First-principles data

SevenNet-l3i5+D3(BJ) (machine-learned potential) run on Ba1 Ca1 F2 in R-3m finished: second-order elastic constant C44 = 15.14 GPa, Voigt-Reuss-Hill Poisson ratio ν_VRH = 0.411, polycrystalline longitudinal sound velocity = 3.458 km/s, polycrystalline shear wave velocity = 1.346 km/s, ΘD (elastic) = 155.0 K
PET-OMat-S (machine-learned potential) run on Br6 Mn1 Rb1 V1 in P312 finished: second-order elastic constant C44 = 5.12 GPa, Voigt-Reuss-Hill Poisson ratio ν_VRH = 0.311, polycrystalline longitudinal sound velocity = 2.493 km/s, polycrystalline shear wave velocity = 1.305 km/s, ΘD (elastic) = 133.0 K
r²SCAN run on Fe3 Ge1 in Pm-3m finished: second-order elastic constant C44 = 110.5 GPa, largest single-site spin moment (m_max) = 2.704 μB, Voigt-Reuss-Hill Poisson ratio ν_VRH = 0.307, polycrystalline longitudinal sound velocity = 5.684 km/s, polycrystalline shear wave velocity = 3.000 km/s, ΘD (elastic) = 432.6 K [experimental value: ordered moment = 2.2 μB (for Fe, by magnetisation measurements)]
PET-OMat-S (machine-learned potential) run on Au2 In1 Zn2 in P4/mbm finished: second-order elastic constant C44 = 22.82 GPa, Voigt-Reuss-Hill Poisson ratio ν_VRH = 0.404, polycrystalline longitudinal sound velocity = 3.007 km/s, polycrystalline shear wave velocity = 1.209 km/s, ΘD (elastic) = 153.8 K
MACE-MPA-0 (machine-learned potential) run on La1 Sc5 Zn4 in P4/mmm finished: second-order elastic constant C44 = 46.03 GPa, Voigt-Reuss-Hill Poisson ratio ν_VRH = 0.216, polycrystalline longitudinal sound velocity = 4.297 km/s, polycrystalline shear wave velocity = 2.586 km/s, ΘD (elastic) = 307.6 K
HSE06 run on CuInSe2 in I-42m finished: second-order elastic constant C44 = 2.37 GPa, Voigt-Reuss-Hill Poisson ratio ν_VRH = 0.340 [experimental value: CuInSe2 (I-42d): Poisson's ratio = 0.35 (polycrystal, 295 K, from pulse-echo speeds of sound)]
PET-MAD-S 1.6 (machine-learned potential) run on Ca4 Mg1 Te5 in R-3m finished: second-order elastic constant C44 = 31.00 GPa, Voigt-Reuss-Hill Poisson ratio ν_VRH = 0.241, polycrystalline longitudinal sound velocity = 4.189 km/s, polycrystalline shear wave velocity = 2.447 km/s, ΘD (elastic) = 256.5 K
PET-OMat-S (machine-learned potential) run on Pt2 Sc1 Si2 in P4/nmm finished: second-order elastic constant C44 = 51.71 GPa, Voigt-Reuss-Hill Poisson ratio ν_VRH = 0.381, polycrystalline longitudinal sound velocity = 4.617 km/s, polycrystalline shear wave velocity = 2.023 km/s, ΘD (elastic) = 267.4 K
PET-OMat-S (machine-learned potential) run on Ge2 La2 N1 Sc2 in I4/mmm finished: second-order elastic constant C44 = 31.57 GPa, Voigt-Reuss-Hill Poisson ratio ν_VRH = 0.242, polycrystalline longitudinal sound velocity = 4.894 km/s, polycrystalline shear wave velocity = 2.856 km/s, ΘD (elastic) = 334.9 K
PET-OMat-S (machine-learned potential) run on Bi3 K1 Mg2 Zn2 in R-3m finished: second-order elastic constant C44 = 8.37 GPa, maximum phonon frequency at Γ (simulation cell) = 271.8 cm⁻¹, Voigt-Reuss-Hill Poisson ratio ν_VRH = 0.272, polycrystalline longitudinal sound velocity = 2.658 km/s, polycrystalline shear wave velocity = 1.486 km/s, ΘD (elastic) = 156.1 K
PET-OMAD-S (machine-learned potential) run on As2 In5 N2 P1 in R3m finished: second-order elastic constant C44 = 25.16 GPa, Voigt-Reuss-Hill Poisson ratio ν_VRH = 0.328, Vickers hardness (empirical model) = 4.234 GPa, polycrystalline longitudinal sound velocity = 4.321 km/s, polycrystalline shear wave velocity = 2.184 km/s, ΘD (elastic) = 259.7 K
SevenNet-0 (machine-learned potential) run on Ni5Si in P-62m finished: second-order elastic constant C44 = 41.04 GPa, Voigt-Reuss-Hill Poisson ratio ν_VRH = 0.391, polycrystalline longitudinal sound velocity = 5.545 km/s, polycrystalline shear wave velocity = 2.348 km/s, ΘD (elastic) = 358.3 K
MACE-MPA-0 (machine-learned potential) run on Ag1 O2 Sr1 in P4/mmm finished: second-order elastic constant C44 = 18.90 GPa, Voigt-Reuss-Hill Poisson ratio ν_VRH = 0.287, polycrystalline longitudinal sound velocity = 4.707 km/s, polycrystalline shear wave velocity = 2.573 km/s, ΘD (elastic) = 343.8 K
MACE-MPA-0 (machine-learned potential) run on Cs1 Rb3 S8 Sc4 in R3m finished: second-order elastic constant C44 = 20.39 GPa, maximum phonon frequency at Γ (simulation cell) = 324.3 cm⁻¹, mixing enthalpy with respect to R3m CsScS2 and R3m RbScS2 = 3.654 meV per atom, Voigt-Reuss-Hill Poisson ratio ν_VRH = 0.263, polycrystalline longitudinal sound velocity = 4.819 km/s, polycrystalline shear wave velocity = 2.732 km/s
PBEsol run on Cu1 Ga1 Hf1 Pd1 in F-43m finished: second-order elastic constant C44 = 50.89 GPa, Voigt-Reuss-Hill Poisson ratio ν_VRH = 0.431
SevenNet-l3i5 (machine-learned potential) run on Ca1 Nb2 Ru3 in P4/mmm finished: second-order elastic constant C44 = 34.33 GPa, Voigt-Reuss-Hill Poisson ratio ν_VRH = 0.342, polycrystalline longitudinal sound velocity = 4.564 km/s, polycrystalline shear wave velocity = 2.239 km/s, ΘD (elastic) = 289.5 K
r²SCAN run on 3R-CuInO2 finished: second-order elastic constant C44 = 18.90 GPa, Voigt-Reuss-Hill Poisson ratio ν_VRH = 0.371, polycrystalline longitudinal sound velocity = 5.503 km/s, polycrystalline shear wave velocity = 2.492 km/s, ΘD (elastic) = 349.9 K
PBEsol run on C1 Cs1 O3 in R-3c finished: second-order elastic constant C44 = 4.59 GPa, Voigt-Reuss-Hill Poisson ratio ν_VRH = 0.379, polycrystalline longitudinal sound velocity = 2.532 km/s, polycrystalline shear wave velocity = 1.119 km/s, ΘD (elastic) = 132.2 K
PET-OMAD-S (machine-learned potential) run on Ta1 W6 in I4/mmm finished: second-order elastic constant C44 = 114.6 GPa, Voigt-Reuss-Hill Poisson ratio ν_VRH = 0.324, polycrystalline longitudinal sound velocity = 4.696 km/s, polycrystalline shear wave velocity = 2.396 km/s, ΘD (elastic) = 317.6 K
PBEsol run on chalcopyrite BeSiAs2 finished: second-order elastic constant C44 = 70.92 GPa, Voigt-Reuss-Hill Poisson ratio ν_VRH = 0.215, polycrystalline longitudinal sound velocity = 6.228 km/s, polycrystalline shear wave velocity = 3.754 km/s, ΘD (elastic) = 464.1 K
PET-OMat-S (machine-learned potential) run on Br4 Cl1 Cs2 Ge1 I1 in I4mm finished: second-order elastic constant C44 = 4.09 GPa, maximum phonon frequency at Γ (simulation cell) = 265.5 cm⁻¹, mixing enthalpy with respect to I4mm Cs2GeCl5I and I4mm Cs2GeBr5I = 1.300 meV per atom, Voigt-Reuss-Hill Poisson ratio ν_VRH = 0.289, polycrystalline longitudinal sound velocity = 1.768 km/s, polycrystalline shear wave velocity = 0.963 km/s
PET-OMat-S+D3(BJ) (machine-learned potential) run on Be2 P4 Si1 Sn1 in I-4 finished: second-order elastic constant C44 = 73.30 GPa, Voigt-Reuss-Hill Poisson ratio ν_VRH = 0.217, polycrystalline longitudinal sound velocity = 6.934 km/s, polycrystalline shear wave velocity = 4.167 km/s, ΘD (elastic) = 526.1 K
PET-OMat-S (machine-learned potential) run on Al1 C2 Mo2 Ti1 in P6_3/mmc finished: second-order elastic constant C44 = 139.7 GPa, Voigt-Reuss-Hill Poisson ratio ν_VRH = 0.251
PET-OMat-S (machine-learned potential) run on CrRh2Co in I4/mmm finished: second-order elastic constant C44 = 155.4 GPa, Voigt-Reuss-Hill Poisson ratio ν_VRH = 0.118, polycrystalline longitudinal sound velocity = 5.301 km/s, polycrystalline shear wave velocity = 3.489 km/s, ΘD (elastic) = 485.4 K